First-principles data

HSE06 predicts that K4H2ClBr (space group No. 10) (+3% biaxial strain in the (001) plane, other dimensions held) has a theoretical lowest direct band-gap energy E_dir of 4.546 eV, a strain energy of 4.967 meV atom⁻¹ and an average in-plane normal stress (+ tensile, − compressive) of 0.860 GPa.

evGW0@PBEsol predicts that SnGeSe3 (space group No. 14) has a theoretical bandgap energy of 1.62 eV.

HSE06 predicts that Ti2Ag5Au (space group Cmmm) (remark: doubtful) has a formation energy per atom of 0.00 eV atom⁻¹.

rVV10 predicts that AgAuBr2Cl2 (space group No. 2) (-3% biaxial strain in the (001) plane) has a lowest optical phonon frequency at Γ (imaginary shown as negative) of 26.03 cm⁻¹.

r²SCAN predicts that Ag2ZnSiTe4 (space group I-4) has a conduction-band effective mass of 0.11 m_0.

r2SCAN+SOC gives Cs2AgTlF6 (space group No. 225) an atomic volume of 19.2 Å3/atom.

PBEsol predicts that Hf2RhAu3 (space group No. 99) has a lowest optical phonon frequency at Γ (imaginary shown as negative) of 71.12 cm⁻¹.

LDA predicts that TaRh (space group No. 123) (on the lattice of TaPt) has a density of states within about 0.2 eV of the Fermi energy of 0.824 states/eV per atom and a mean Fermi velocity ⟨vF⟩ of 6.289 10⁵ m/s.

r2SCAN+rVV10 gives Ta2Ni3Ir (space group No. 166) (remark: doubtful: the average over energy may be far from the value at the Fermi level itself, and can even change the other way) a density of states within about 0.2 eV of the Fermi energy of 1.019 states/eV per atom.

HSE06 predicts that In5GaAsP3Sb2 (space group No. 1) has an atomic volume of 28.0 Å3/atom.

LDA gives vanadium monosulfide (space group No. 187) a density of states within about 0.2 eV of the Fermi energy of 0.702 states/eV per atom and a mean Fermi velocity ⟨vF⟩ of 3.685 10⁵ m/s.

CHGNet 0.3.0+D3(BJ) (machine-learned potential) predicts that LiHgBr3 (space group No. 12) (+0.5% biaxial strain in the (001) plane) (remark: without LO-TO splitting) has a maximum zone-center phonon frequency (no LO-TO splitting) of 224 cm⁻¹.

PET-OMAD-S (machine-learned potential) predicts that ordered In0.5Ga0.5N (space group No. 115) has a Voigt–Reuss–Hill shear modulus of 70.09 GPa, a Young's modulus (Voigt–Reuss–Hill average) of 182.3 GPa, a Γ-point frequency of the computational cell's topmost phonon branch of 607.7 cm⁻¹, an alloy formation enthalpy from the F-43m parent compounds GaN and InN of 43.61 meV atom⁻¹, a Poisson's ratio (Hill) of 0.300 and a longitudinal sound velocity vl (polycrystalline) of 6.093 km/s.

HSE06 gives NbTi2Mo (space group No. 225) (remark: doubtful: it includes the strain energy of another functional's geometry) a formation energy per atom of 0.14 eV atom⁻¹.

BEEF-vdW predicts that RbSrMgIn (space group No. 216) has a theoretical bandgap energy of 0.00 eV.

HSE12s predicts that HgSb2 (space group No. 98) (remark: without LO-TO splitting) has a maximum zone-center phonon frequency (no LO-TO splitting) of 182 cm⁻¹.

r²SCAN gives Ti4ZnInO2 (space group No. 187) (-1.2% biaxial strain in the (10-10) plane) a unit-cell edge length c of 13.61 angstrom, a ρ of 6.257 g/cc, an avg. NN distance rNN of 2.275 angstrom, a shortest Zn nearest-neighbour distance of 2.737 angstrom, a longest Zn bond length in the first coordination shell of 3.032 angstrom and an out-of-plane strain ε⊥ for the (10-10) orientation of 1.104 %.

r²SCAN gives CsGaC2S6 (space group No. 148) (remark: doubtful) a relative permittivity εr (electronic contribution, averaged over directions) of 5.304 and an isotropically averaged refractive index n(λ → ∞) of 2.303.

PBEsol predicts that Mn2SiSe4 (space group No. 65) has a lowest optical phonon frequency at Γ (imaginary shown as negative) of 78.00 cm⁻¹.

rVV10 predicts that Sn2TeS6 (space group No. 162) has a theoretical bandgap energy of 0.59 eV.

HISS+SOC gives Pt2MgGa (space group No. 123) (on the lattice of Pt2AgGa) a theoretical bandgap energy of 0.00 eV.

revPBE0 predicts that Mn2Pb3Se2Te3 (space group No. 160) (remark: not the ground state) has a theoretical bandgap energy of 1.45 eV.

r²SCAN gives TaFeAuAl (space group No. 216) (remark: not the ground state) a lowest optical phonon frequency at Γ (imaginary shown as negative) of 130.5 cm⁻¹.

LDA gives zinc selenide an atomic volume of 21.8 Å3/atom. Experiment gives it a volume of 22.55 Å³/atom (diffraction).